Simulation summary

crystal	symmetry	system	theory	remark	result	measured
Fe9Al2B9	Cmcm	(010) surface	r2SCAN meta-GGA	-	surface energy 2.22 J m-2	-
SrNb2Se4	Cmm2	-	the study of doping limits (r²SCAN+rVV10, against HSE06's band edges)	-	CBM energy minus n-type Fermi-level pinning energy 1.12 eV; Fermi-level limit for hole doping, measured upward from the top of the valence band -1.31 eV	-
monoclinic C8CuHf10S4	P2/m, monoclinic	-	r2SCAN meta-GGA	-	shear modulus μ 102 GPa; Young's modulus E 253 GPa	-
PtGeS	P213	-	r²SCAN+rVV10	-	average volume per atom 16.9 A^3/atom	-
orthorhombic LiP3	Pmn21, orthorhombic	-	r²SCAN+rVV10	-	bulk modulus K 30 GPa	-
trigonal GaGeNi3Si4	P3m1, trigonal	-	revTPSS	-	enthalpy of formation -0.37 eV atom⁻¹	-
monoclinic AsO4Sb	P21/m, monoclinic	-	r²SCAN+D4	-	exfoliation energy per unit area 27.2 meV Å⁻²; non-dispersion part of the exfoliation energy 14.4 meV Å⁻²	-
cubic As4Pt4Zr3	P-43m, cubic	helium at an interstitial site	r2SCAN meta-GGA	in a cell of 22 atoms	binding energy of a single interstitial He atom -0.55 eV; V(host + one He atom) − V(host) 2.9 Å³	-
monoclinic Ca7O10Sc2	C2/m, monoclinic	-	a search for hops corrected in HSE06 (with a learned potential, which alone relaxed some or all structures)	-	copper interstitial migration energy along the most favorable pathway (HSE06) 3.30 eV	-
trigonal Cs3NaS8W2	P-3m1, trigonal	-	r2SCAN meta-GGA	-	bulk modulus K 15 GPa	-
1T-tantalum carbosulfide	-	-	r2SCAN meta-GGA	-	shear modulus μ 40 GPa; Young's modulus E 97 GPa	-
monoclinic GaLaNi	P21/c, monoclinic	-	r2SCAN meta-GGA	-	bulk modulus K 65 GPa	-
monoclinic CsN2O2Sc3	P21/m, monoclinic	-	r²SCAN+rVV10	-	bulk modulus K 49 GPa	-
rhombohedral Bi2N5Zr6 (0001)	R-3m, rhombohedral	-	r²SCAN+rVV10	-	surface energy 0.24 J m-2	-
orthorhombic GeSi3Zr2	Pmma, orthorhombic	-	r2SCAN meta-GGA	-	average volume per atom 17.1 A^3/atom	-
rhombohedral BaNi2V2O8 (barium nickel vanadate)	R-3, rhombohedral	-	r²SCAN+U	-	largest site-resolved magnetic moment 1.68 μB; saturation magnetic polarisation Js 0.00 T; energy change from FM to the most stable non-FM ordering -24 meV per magnetic atom	ordered moment = 1.55 μB (for Ni, at 8 K, by neutron diffraction, on a powder)
ScFe2Si2	I4/mmm	transition: Curie	r²SCAN disordered spins	-	TC^MFA (disordered spins) 1290 K	-
CsPb	I41/acd	-	r²SCAN+rVV10	-	enthalpy of formation -0.40 eV atom⁻¹	-
rhombohedral CsDySSe	R3m, rhombohedral	-	r²SCAN+rVV10	4f moments left out	net spin moment 0.00 Bohr magnetons per atom	-
monoclinic AlAs2In3Sb2	C2, monoclinic	-	r²SCAN+rVV10	-	net spin moment 0.00 Bohr magnetons per atom	-
orthorhombic Ag5CuPt3 (001)	Cmcm, orthorhombic	slab: large	r2SCAN meta-GGA	-	r²SCAN adsorption energy of O 1.34 eV; *OH adsorption energy ΔE from r2SCAN 0.48 eV; E_ads(O) − E_ads(OH) (r²SCAN) 0.86 eV	-
tetragonal TeThZr2	P42/n, tetragonal	-	r2SCAN meta-GGA	-	net spin moment 0.00 Bohr magnetons per atom	-
cubic AgMn4Se8	F-43m, cubic	-	r2SCAN meta-GGA	-	bulk modulus K 49 GPa	-
Li11Ti5O16	P-1	-	r2SCAN meta-GGA	-	enthalpy of formation -2.77 eV atom⁻¹	-